Compound	Symmetry	System	Method	Remark	Result	expt.
Mn3 Sn1	P6₃/mmc, #194	-	PBEsol	doubtful	DOS near E_F (about ±0.2 eV) 0.960 states/eV per atom; spin polarisation in the vicinity of the Fermi level 19.04 %	-
Ga2 P1 Sb1	P4̄m2, #115	P4̄m2 ordering, 33% unlike pairs	SevenNet-0 (machine-learned potential)	-	E_form -0.2 eV per atom	-
xanthoconite (Ag₃AsS₃)	-	under uniaxial strain of -3% in the [001] direction, other dimensions fixed	r2SCAN	-	E_strained − E_unstrained 3.306 meV/atom; applied uniaxial stress (σ > 0 for tension) -1.611 GPa	-
In2Ga2SSe3	P3m1	-	PBE+D3(BJ)	-	calculated E_g (direct) 0.605 eV	-
CdPbSSe	R3m	-0.8% biaxial strain in the (0001) plane	PBEsol	-	relative change in the (0001) interplanar spacing 0.907 %	-
S2 Ti1	P3̄m1, #164	-	PBE+D3(BJ)	-	lowest ω_opt(Γ) (< 0 if imaginary) 164.6 cm⁻¹	-
2H-BaCoO₃	-	-	PBEsol	-	DOS near E_F (about ±0.2 eV) 0.468 states/eV per atom; spin polarisation in the vicinity of the Fermi level -93.17 %; max. atomic spin moment m_s 0.776 Bohr magnetons	ordered moment = 0.53 μB (hexagonal, chains of face-sharing CoO6 octahedra, for Co, neutron powder diffraction)
zircon-type LuPO4	I41/amd	at 10 GPa	PBEsol	-	volume per atom 11 Å³/atom	LuPO4 (I41/amd) at ambient pressure: volume = 11.44 Å³/atom (298 K, diffraction)
Ag2 Co1 Cu1	P4/mmm, #123	-	EAM (force field)	-	volume per atom 15 Å³/atom	-
FeCoC2	Pmc21	on the lattice of FeCoB2	PBE	-	DOS near E_F (about ±0.2 eV) 0.548 states/eV per atom; spin polarisation in the vicinity of the Fermi level 35.54 %	-
Ga2 S1 Se1	-	free-standing 2D crystal, biaxially strained in plane by +0.5%	LDA	doubtful	ionization energy 6.3 eV	-
Al3 In1 O6	R3, #146	ε_biax = +2.4% in the (0001) plane	HSE06@PBE	-	calculated band-gap energy 5.0 eV	-